Hf1 Mn1 O6 Sr2 (P4/mmm) (uniaxially strained by -3% along [001]) was studied in PET-OMat-S (machine-learned potential) (remark: not the ground state), where its volume equals 13 Å³/atom.
ordered Ta0.5Nb0.5W (P2/m) (-2% (001) biaxial strain) was studied in DFT-PBEsol, where its volume equals 16 Å³/atom.
Cd1 Cu1 O3 Zn1 (P3m1) was studied in SevenNet-l3i5 (machine-learned potential), where its volume equals 14 Å³/atom.
Within SCAN, Au1 I1 Te2 (Pmma) (+2.4% (001) biaxial strain) is found to have a volume of 32 Å³/atom. In experiments on unstrained Au1 I1 Te2 (Pmma), the volume is 30.24 Å³/atom (diffraction).
Within DFT (LDA), Br2 P1 Pb1 Sc1 (P-6m2) (P = 3 GPa) is found to have a volume of 30 Å³/atom.
Within DFT-r2SCAN, SnWO5 (Pmc21) (+1% uniaxial strain along [001]) is found to have a volume of 16 Å³/atom.
Within DFT-r2SCAN, ordered Hf0.5Ti0.5VS4 (Cmm2) is found to have a volume of 20 Å³/atom.
Within DFT-PBEsol, hcp Pd (-1% (10-10) biaxial strain) is found to have a volume of 15 Å³/atom. When unstrained Pd (Fm-3m) is measured, the volume is 14.75 Å³/atom (diffraction).